First-principles data

crystal  symmetry  case  method  remark  result  experiment
tetragonal FePd2Au  P4/mmm, #123  Mn_Fe center, 1/8 substitution  GGA-PBEsol  -  density of states within about 0.4 eV of the Fermi level 0.706 states/eV per atom; spin polarisation near the Fermi level -46.83 %; net spin moment of the cell 29.61 μB; largest spin moment on one atom 3.694 μB  -
orthorhombic Cu2SiSSe2  Cmc21, #36  -  MS0  doubtful: it includes the strain energy of another functional's geometry  formation energy -0.3 eV per atom  -
trigonal Cd2SnS2Se  P3m1, #156  Va_Sn× center, relative to the pure elements, supercell of 24 atoms  PET-OMat-S+D3(BJ) (machine-learned potential)  -  formation energy 1.3 eV  -
triclinic ordered TiMo4Ge1.5Si1.5  P1, #1  Va_Ti× center, relative to the pure elements, supercell of 32 atoms  GGA-PBEsol  doubtful: it relaxed to a cell whose proportions differ from the given one's by over 8%  formation energy 2.5 eV  -
rock-salt InAs  Fm-3m, #225  Zr_In center, 1/16 substitution  GGA-PBEsol  doubtful  substitution energy -1.5 eV  -
orthorhombic Pd5CuIn2  Pbam, #55  Va_In× center, calculated in a cell of 32 atoms  SG4  -  density of states within about 0.4 eV of the Fermi level 0.598 states/eV per atom  -
cubic AgS2  Pa-3, #205  Ag_S× center, 24-atom supercell, S-rich conditions  GGA-PBEsol  -  formation energy 1.5 eV  -
tetragonal La2TiIr4P3  P-4m2, #115  Ti_Ir× center (site 3 of 3), calculated in a cell of 30 atoms  GGA-PBEsol  -  density of states within about 0.4 eV of the Fermi level 0.635 states/eV per atom  -
tetragonal VGeO4  I41md, #109  (110) facet, slab thickness = 8.9 Å  HSE  -  mean distance to the nearest neighbour 1.818 Å; distance between the film's outermost nuclei 8.518 Å; shortest distance between two atoms 1.757 Å  -
Mg3ZnSe4  P-43m  Te substituting for Se, 6.25% Te  HSE  -  theoretical widest gap near the Fermi level 3.017 eV; theoretical gap between filled and empty levels 3.017 eV  -
rhombohedral Mg8Ag6Sn  R-3, #148  (10-11) facet, slab thickness = 12.8 Å  optPBE-vdW  -  density of states within about 0.2 eV of the Fermi level 0.409 states/eV per atom  -
tetragonal Cs2CaI4  I4/mmm, #139  (100) facet, slab thickness = 9.1 Å  HSE  -  electron affinity 1.6 eV  -
Cu3SbS4  P-43m  As substituting for S, 12.5% As  GGA-PBEsol  -  density of states within about 0.4 eV of the Fermi level 0.409 states/eV per atom  -
monoclinic Ni3In4  C2/m, #12  (001) facet, slab thickness = 9.8 Å  HSE  -  density of states within about 0.2 eV of the Fermi level 0.441 states/eV per atom  -
rhombohedral CoB2SnO6  R-3, #148  -  mBEEF  -  largest spin moment on one atom 2.714 μB  -
c-Zr3N4  I-43d, #220  Pt_Zr center, 1/12 substitution  r²SCAN  doubtful: the result may have an error that comes from the set-up or the analysis  mean distance from the doped site to its 8 nearest neighbours 2.346 Å  -
Tl2ReCl6  Fm-3m  (111) surface, 22.5 Å film  HSE  not the ground state  surface energy 0.0 J/m²  -
orthorhombic Mo2CoB2  Immm, #71  (100) facet, slab thickness = 6.3 Å  GGA-PBEsol  -  density of states within about 0.2 eV of the Fermi level 0.670 states/eV per atom  -
tetragonal EuRh2Ge2  I4/mmm, #139  -  HSE  -  theoretical band gap 0.0 eV  -
Sc3RuAg2  P4/mmm  (110) surface, 9.2 Å film  r²SCAN  -  mean distance to the nearest neighbour 2.778 Å; distance between the film's outermost nuclei 7.064 Å; shortest distance between two atoms 2.609 Å  -
MgScAu2  -  (110) film, about 9 Å thick, with Zn for the outermost Au  LDA  -  density of states within about 0.2 eV of the Fermi level 0.711 states/eV per atom  -
RbCuCl3  I4/mcm  (100) surface, 3.5 Å film  BEEF-vdW  doubtful: it includes the strain energy of another functional's geometry  surface energy 0.2 J/m²  -
trigonal MoRuIrO6  P3m1, #156  -  PBEsol+DMFT  -  largest lasting moment of a d shell in the paramagnet 1.822 μB; largest instantaneous moment of a d shell 2.164 μB  -
hexagonal ordered Sc1.5Al0.5N  P63/mmc, #194  O_N center, 1/16 substitution  r²SCAN+rVV10  -  density of states within about 0.4 eV of the Fermi level 0.323 states/eV per atom  -
trigonal Pb2CdSe3  P-3m1, #164  -  GGA-PBEsol  -  electron effective mass 0.22 electron masses  -
Ir2ZnAl  -  slab model of the (110) surface, thickness ≈ 13 Å, Cu substituted for the outermost Ir  GGA-PBEsol  -  mean distance to the nearest neighbour 2.538 Å; height between the outermost atoms 10.76 Å; distance from a replaced site to the nearest atom of the rest of the film 2.480 Å  -
CaPt2Ga2  P4/nmm  (100) surface, 6.1 Å film  HSE  -  theoretical band gap 0.0 eV  -
SrAgCu2Sb2  P-3m1  In substituting for Sb, 1 in 8  GGA-PBEsol  -  substitution energy 0.5 eV  -
rhombohedral RbLaS2  R-3m, #166  -  CHGNet 0.3.0+D3(BJ) (machine-learned potential)  -  volume 30 Å³ per atom  volume 30.54 Å³/atom (293 K, diffraction)
monoclinic Sr2GeO4  P21/c, #14  In_Ge center, 1/4 substitution  LDA  -  net spin moment of the cell 1 μB; largest spin moment on one atom 0.529 μB  -
tetragonal MnPt4PdAs  P4/mmm, #123  Cr_Mn center, 1/4 substitution  GGA-PBEsol  -  lattice constant a 3.926 Å; lattice constant c 6.983 Å; mean distance from the doped site to its 12 nearest neighbours 2.747 Å; change in volume per atom -0.073 %  -
avogadrite (KBF4)  Pnma  (100) surface, 13.0 Å film  r²SCAN  -  surface energy 0.3 J/m²  -